* Ba2PbSnO6 (space group Fm-3m): SevenNet-l3i5+D3(BJ) (machine-learned potential) longitudinal sound velocity vl (polycrystalline) 5.562 km/s, aggregate shear-wave velocity VS 3.186 km/s, Debye temperature (elastic) 424.0 K
* SrSnO₂ (space group P4mm, No. 99): rVV10 calculated energy gap 1.26 eV
* GaB₄P₅ (space group Cm, No. 8): GFN1-xTB (tight binding) volume per atom 13.8 Å3/atom
* GeSb2Se4, sheet, +1.2% biaxial strain in its plane: rev-vdW-DF2 average nearest-neighbour interatomic distance 2.795 angstrom, out-of-plane distance between the outermost atoms 10.39 angstrom, d_min(Se–first shell) 2.653 angstrom, distance from selenium to the furthest atom in its first coordination sphere 3.012 angstrom
* CoCuAl₂ (space group P4/mmm, No. 123), -1.5% uniaxial strain along [001]: MACE-MPA-0 (machine-learned potential) volume per atom 12.2 Å3/atom
* InBAsBi (space group R3m): PET-MAD-S 1.6 (machine-learned potential) elastic stiffness c44 33.41 GPa, Voigt-Reuss-Hill Poisson ratio ν_VRH 0.245, longitudinal sound velocity vl (polycrystalline) 3.942 km/s, aggregate shear-wave velocity VS 2.290 km/s, Debye temperature (elastic) 260.3 K
* Mn₂AsBr (space group P3m1, No. 156), at 4 GPa: rVV10 N(EF) 0.656 states/eV per atom, ⟨vF⟩ 1.830 10⁵ m/s, highest spin moment of any atom 3.059 μ_B
* CuCoPtNi (space group Pmmm, No. 47): rev-vdW-DF2 (remark: doubtful: it includes the strain energy of another functional's geometry) E_form 0.01 eV/atom
* CdZnO2 (space group R3m): AM05 (remark: doubtful: the gap is so narrow that the bands may be crossed or inverted) calculated minimum vertical band gap 0.062 eV
* WMo₂Si₆ (space group C222, No. 21): PBE volume per atom 13.6 Å3/atom
* Al₄Se₃S (space group P3m1, No. 156), -0.5% uniaxial strain along [11-20]: HSE06 calculated minimum vertical band gap 3.152 eV
* β-quartz SiO₂, -1% uniaxial strain along [11-20]: PBE volume per atom 14.0 Å3/atom [experiment: unstrained SiO2 (P6222): volume = 13.23 Å³/atom (diffraction)]
* W7CrN8 (space group P3m1): SevenNet-l3i5 (machine-learned potential) lowest Γ-point phonon frequency excluding acoustic modes (imaginary reported as negative) 55.23 cm^-1
* SrNiBi4 (space group Pmma): PBE volume per atom 29.7 Å3/atom
* CsGeI2Br (space group Pmmm), at 1 GPa: HSEsol calculated energy gap 1.99 eV
* SnSiO₄ (space group P321, No. 150): PBE me* 0.50 m0
* MgFeClBr₃, 2D sheet, +1% uniaxial strain in its plane, at right angles to a shortest lattice vector: HSEsol highest spin moment of any atom 3.617 μ_B
* HfZr₂O₆ (space group C2, No. 5), -3% uniaxial strain along [001], other dimensions held: PBE (remark: doubtful) hole effective mass mh* harmonically averaged over directions 1.980 m0
* AuAg₂Bi (space group P-6m2, No. 187): MACE-MPA-0 (machine-learned potential) (remark: without LO-TO splitting) highest optical phonon frequency at Γ 135 cm^-1
* Sn₄S₅Se₃, 2D sheet: HSEsol (remark: doubtful) electron affinity 4.93 eV
* CuCrS2 (space group P-3m1): PET-OMat-S (machine-learned potential) (remark: without LO-TO splitting) highest optical phonon frequency at Γ 297 cm^-1
* Cs₂PdC₂ (space group P-3m1, No. 164): LDA me* 0.42 m0
* BaCaHf2O6 (space group Pmm2), at 6 GPa: PBEsol distance from barium to the furthest atom in its first coordination sphere 2.987 angstrom, change in cell volume -3.360 %
* TiN: LDA elastic stiffness c44 178.2 GPa, Voigt-Reuss-Hill Poisson ratio ν_VRH 0.230, longitudinal sound velocity vl (polycrystalline) 10.43 km/s, aggregate shear-wave velocity VS 6.177 km/s, Debye temperature (elastic) 974.2 K [experiment: C44 = 170 GPa (cubic), Poisson's ratio = 0.19 (polycrystal, 298 K), longitudinal speed of sound = 9.4 km/s (Brillouin scattering), transverse speed of sound = 5.72 km/s (Brillouin scattering), Debye temperature = 636 K (rock-salt (B1))]
* KLaNb₂O₆ (space group P4/mmm, No. 123): r2SCAN electronic DOS in a window of about ±0.2 eV centered on the Fermi energy 0.288 states/eV per atom
* YAl₂ (space group Fd-3m, No. 227), +1% biaxial strain in the (001) plane: PBEsol lowest Γ-point phonon frequency excluding acoustic modes (imaginary reported as negative) 153.7 cm^-1
* Hf₂ZrTiO₈ (space group C222, No. 21), +2.4% biaxial strain in the (001) plane: PBE (remark: doubtful) hole effective mass mh* harmonically averaged over directions 2.026 m0
* TaSi5C5Sn (space group P3), +1.5% uniaxial strain along [11-20]: PET-OMat-S (machine-learned potential) strain energy per atom 2.112 meV atom⁻¹, uniaxial stress (tension positive) 3.474 GPa
* TiVSi2 (space group Pmmm): WC electronic DOS in a window of about ±0.2 eV centered on the Fermi energy 0.674 states/eV per atom, ⟨vF⟩ 3.934 10⁵ m/s
* Ba₂Mn₂CoF₁₀ (space group C2/m, No. 12): PBE+U volume per atom 14.9 Å3/atom
* ZrO₂ (space group P4₂/nmc, No. 137): HSE06@PBE calculated energy gap 6.10 eV [experiment: band gap = 5.8 eV (tetragonal)]
* V₂CO₂, 2D sheet: BLYP (remark: doubtful) electron work function 5.02 eV